| compound | symmetry | case | theory | remark | resistivity ρ at 300 K [μΩ-cm] | experiment |
|---|---|---|---|---|---|---|
| alpha-NiS | P63/mmc | at 15 GPa | DFT (PBEsol) | - | 33.5 | - |
| Na2PdH2 | #139 | - | DFT (PBEsol) | - | 18.3 | - |
| RuAl | #187 | using the RuCu cell parameters | DFT (PBEsol) | - | 8.5 | unstrained RuAl (Pm-3m): resistivity = 14.3 μΩ cm (polycrystal, 300 K, van der Pauw) |
| rock-salt HfC | Fm-3m | -1% biaxial strain in the (001) plane | r2SCAN meta-GGA | - | 12.5 | unstrained HfC (rock salt, Fm-3m): resistivity = 45 μΩ cm |
| HfMoN2 | #187 | - | DFT (PBEsol) | doubtful | 134.3 | - |
| Pt | - | - | r2SCAN meta-GGA | - | 10.6 | resistivity = 9.81 μΩ cm (273 K, bulk metal) |
| NaCl-type YSe | - | +2% biaxial (001) strain at constant perpendicular cell length | DFT (PBEsol) | - | 44.9 | - |
| TiTaRe2 | #99 | - | DFT (PBEsol) | - | 8.8 | - |
| CsCl-type LiAg | Pm-3m | - | r2SCAN meta-GGA | - | 7.6 | - |
| Ag | - | - | r2SCAN meta-GGA | - | 1.8 | resistivity = 1.587 μΩ cm (polycrystal, 293 K, handbook value) |
| VGeSi | #107 | - | DFT (PBEsol) | - | 12.0 | - |
| Hf2Pd | #139 | - | DFT (PBEsol) | - | 15.5 | - |
| HfWAlC | #187 | - | r2SCAN meta-GGA | - | 72.9 | - |
| purple plague (AuAl2) | #225 | biaxially strained by +2% in the (001) plane | r2SCAN meta-GGA | - | 6.4 | unstrained AuAl2 (Fm-3m): resistivity = 8 μΩ cm |
| Na | Im-3m | - | r2SCAN meta-GGA | - | 3.0 | resistivity = 4.2 μΩ cm (273 K, printed as conductivity) |
| TaNb2CN2 | #187 | - | r2SCAN meta-GGA | - | 20.5 | - |